Formula, Symmetry, System, lab value, Method, Remark, Result
CaMgSbH, P4/nmm, -, -, PET-OMAD-S (machine-learned potential), -, average volume per atom 20 Å^3/atom
CdAl2SeTe3, P1, +3% uniaxial strain along [010], -, DFT (PBEsol), -, lowest ω_opt(Γ) (< 0 if imaginary) 50.91 cm^-1; average ε∞ 7.939; mean long-wavelength refractive index 2.817
Ni4MgIn5Sn2 intermetallic, P-42m, -, -, DFT (PBEsol), -, bulk modulus 91 GPa
Sr2CoZnO2Se2, P3m1, -1% uniaxial strain along [11-20], -, CHGNet 0.3.0+D3(BJ) (machine-learned potential), not the ground state, total energy per atom referenced to zero strain 0.249 meV per atom; uniaxial stress σ (positive in tension) -0.404 GPa
copper silicide (Cu7Si), Fm-3m, under uniaxial strain of +0.5% in the [110] direction, -, DFT (PBEsol), -, DOS within ~0.2 eV of EF 0.278 states/eV per atom; total energy per atom referenced to zero strain 0.155 meV per atom; uniaxial stress σ (positive in tension) 0.859 GPa
L10 AuCu, P4/mmm, -, -, PET-OMAD-S (machine-learned potential), without LO-TO splitting, ω_max(Γ) 198 cm^-1
BeCu2GeTe4, I-42m, -, -, DFT (r2SCAN), -, average volume per atom 26 Å^3/atom
cobalt germanide (CoGe), Pnma, biaxially strained by -2% in the (010) plane, -, DFT (r2SCAN), -, "DOS within ~0.2 eV of EF 0.769 states/eV per atom; total energy per atom referenced to zero strain 5.461 meV per atom; average in-plane normal stress (+ tensile, − compressive) -2.681 GPa"
RhPt3 intermetallic, Pmmm, -, -, RPA@r2SCAN, -, enthalpy of formation 0.0 eV per atom
lanthanum lutetium oxide (LaLuO3), Pnma, under uniaxial strain of -2% in the [100] direction, "LaLuO3 (Pnma): optical gap = 5.6 eV (at an unstated temperature, on a single crystal)", hybrid DFT (HSE06), -, calculated E_gap 6.3 eV
cesium rubidium magnesium phosphide (CsRbMg2P2), P4mm, -, -, DFT (PBEsol), -, static dielectric constant 12
CaMg3Se4, Cm, at 2 GPa, -, evGW0@PBEsol, -, "calculated direct gap Eg,dir 3.239 eV"
TaNbW2 intermetallic, P2/m, -, -, SG4, -, DOS within ~0.2 eV of EF 0.734 states/eV per atom; Fermi-surface average of vF 5.548 10⁵ m/s
VPt3Zn2 intermetallic, P4/mmm, -, -, r2SCAN+D3(BJ)-ATM, -, enthalpy of formation -0.6 eV per atom
Ba5Bi2OSe, P4/mmm, -, -, AK13, -, "calculated direct gap Eg,dir 1.651 eV"
zirconium titanium silicide (ZrTiSi2), P21/m, -, -, MS-PBEl, -, average volume per atom 16 Å^3/atom